Calculated properties

Q: What does PBEsol give for LuBaTe2H (P4/mmm) (same cell size and shape as BaLuTe2F)?
A: The bulk modulus B is 40 GPa.

Q: What does r²SCAN give for AgGaTe2 (silver gallium ditelluride) (Amm2) (uniaxially strained by -0.8% along [010])?
A: The electronic density of states near the Fermi level (within about 0.4 eV) is 0.239 states/eV per atom, the strain energy Es is 0.178 meV per atom and the uniaxial stress σ (positive in tension) is -0.258 GPa.

Task: estimate the r²SCAN result for Ni3Pt4Cr (I4/mmm) (uniaxially strained by -3.6% along [001]).
Answer: magnetic moment per atom 0.81 μB per atom

Q: What does MACE-MPA-0 (machine-learned potential) give for Cr5MgS8 (F-43m)?
A: The lowest zone-center optical phonon frequency (negative if imaginary) is 106.3 1/cm.

Q: What does HSE06 give for SrCaNi4F12 (C2/m) (+2% biaxial strain in the (001) plane)?
A: The maximum first-shell bond length around fluorine is 2.062 Å and the out-of-plane strain normal to (001) is -2.146 %.

Task: estimate the LDA result for CuTiHf (P4/nmm) (+1.5% (110) biaxial strain).
Answer: theoretical band gap 0.00 eV

Task: estimate the HSE06 result for KLaS2 (potassium lanthanum sulfide) (R-3m).
Answer: theoretical band gap 3.53 eV
Measurements on KLaS2 (R-3m) find an optical gap of 3.82 eV (at room temperature, from the photoluminescence excitation spectrum, on a lightly Eu-doped single crystal).

Q: What does PET-OMAD-S (machine-learned potential) give for AlB2P2Sb (P3m1)?
A: The bulk modulus B is 105 GPa.

Task: estimate the LDA result for Ge2SSe (Pmn21) (-0.8% (010) biaxial strain) (remark: doubtful: it relaxed to a cell whose proportions differ from the given one's by over 8%).
Answer: atomic volume 19.8 Å³/atom

Q: What does r²SCAN give for VTa4B6 (Cmmm)?
A: The formation energy per atom is -0.81 eV per atom.

Q: What does PBEsol give for ZnNiCoZr (F222) (-1.5% (110) biaxial strain) (remark: doubtful: it relaxed to a cell whose proportions differ from the given one's by over 8%)?
A: The atomic volume is 13.4 Å³/atom.

Task: estimate the SCAN result for PtRhCr4 (F-43m).
Answer: electronic density of states near the Fermi level (within about 0.2 eV) 0.806 states/eV per atom